Calculated properties

Crystal  Space group  Functional  Volume [Å³/atom]  observed
U$_2$OsC$_2$  I4/mmm  r2SCAN meta-GGA  15.1  -
Zr$_2$Al$_3$C$_4$  P6$_3$/mmc  r2SCAN meta-GGA  12.0  -
Pd$_5$ZnS  P4/mmm  r2SCAN meta-GGA  14.9  -
hexagonal KZn(CO3)F  P-6c2  r2SCAN+rVV10  12.7  volume 13.02 Å³/atom (293 K, diffraction)
Zr$_5$As$_2$Te$_4$  R$\bar{3}$m  r2SCAN+D4  24.6  -
HfZnGa  P-6m2  DFT (PBEsol)  16.3  -
Ba$_2$PbTeO$_6$  C2/m  HSE06 hybrid DFT  16.2  -
HfAs  P63/mmc  r2SCAN+rVV10  19.9  -
CaAlGeH  P6$_3$mc  r2SCAN meta-GGA  18.6  -
CuIn2Se3I  Cm  r2SCAN meta-GGA  29.1  -
ThGeTe  I4/mmm  r2SCAN+rVV10  27.1  -
TlNbSe$_2$  P$\bar{6}$m2  r2SCAN meta-GGA  23.1  -
V$_3$O$_6$(AsO$_4$)  P$\bar{1}$  r2SCAN+U  14.1  -
SrBi$_3$O$_7$  Pnma  r2SCAN meta-GGA  16.4  -
MnFe$_2$Ga$_3$  P4/mmm  r2SCAN meta-GGA  13.2  -
La$_3$AlSi$_2$  Pnma  r2SCAN+rVV10  26.8  -
SrAs2O6  P-31m  r2SCAN meta-GGA  12.5  -
Na$_2$AuAs  Cmcm  r2SCAN meta-GGA  22.3  -
Y$_3$Al  P6$_3$/mmc  r2SCAN meta-GGA  27.6  -
MgZr2Rh3  P-3m1  r2SCAN meta-GGA  16.8  -
Mg2GaSbN4  Pc  r2SCAN+rVV10  12.8  -
(NH$_4$)$_2$HgCl$_4$  Cmce  HSE06+D3  15.1  -
rock salt yttrium monophosphide  Fm$\bar{3}$m  r2SCAN+rVV10  22.8  volume 22.57 Å³/atom (diffraction)
VFeCoGa  F$\bar{4}$3m  r2SCAN meta-GGA  11.8  -